RhPd2 in P-3m1, neutral Rh-on-Pd antisite, 27-atom cell
functional: DFT (PBE)
DOS within ~0.4 eV of E_F: 1.768 states/eV per atom

SrFI, 2D sheet
functional: DFT (PBE)
calculated bandgap: 4.53 eV

Ca₂Ge₂Se₃Te₃ in Cm, monoclinic
functional: PET-OMAD-S (machine-learned potential)
volume: 27.6 Å³/atom

PdNi₂ in I4/mmm, tetragonal, (101) surface plane, slab thickness = 5.2 Å
functional: DFT-LDA
magnetic moment: 0.61 μ_B/atom

hafnium germanate (HfGeO₄) in Cmmm, orthorhombic, (100) surface plane, slab thickness = 6.6 Å
functional: optB88-vdW
ionization potential (IP): 8.21 eV

aluminum arsenide (AlAs)
functional: DFT (PBE)
a-axis length: 5.734 Å
expt.: a = 5.661 Å (zincblende, 298 K)

ordered Ge₀.₇₅Si₀.₂₅O₂ in C2, monoclinic, antimony dopant on a germanium site (site 2 of 2), 1-in-6 replacement
functional: r2SCAN meta-GGA
net μ_spin per cell: 1 Bohr magnetons
largest local spin magnetic moment μ_spin: 0.224 Bohr magnetons

TaSi₅C₆ in P3m1, trigonal, neutral silicon antisite on the tantalum site, pure-element reservoirs, 48-atom supercell
functional: PET-OMAD-S (machine-learned potential)
defect formation enthalpy ΔH_f: -0.41 eV

epsilon-indium monoselenide in P-6m2, hexagonal
functional: PBE+D3(BJ)
calculated minimum direct band gap: 0.316 eV
expt.: band gap 1.31 eV (4 K, near-band-edge photoluminescence peak)

TiNb₃Al₂C₂ in P3m1, trigonal, neutral vacancy on the niobium sublattice (site 2 of 3), pure-element reservoirs, 32-atom supercell
functional: PET-OMat-S (machine-learned potential)
defect formation enthalpy ΔH_f: 4.44 eV

ordered Zr₀.₅Ti₀.₅O₂ in P2/c, monoclinic, (001) surface plane, slab thickness = 5.2 Å
functional: DFT (PBE)
mean distance to the closest neighbouring atom: 1.902 Å
separation of the film's two opposite outermost atomic planes: 3.654 Å
min. internuclear distance: 1.777 Å

Bi₃SbTe₆ in Pm, monoclinic, 2D sheet, thickness of 2 layers
functional: r²SCAN+D3(BJ)
remark: doubtful
ionization potential (IP): 5.13 eV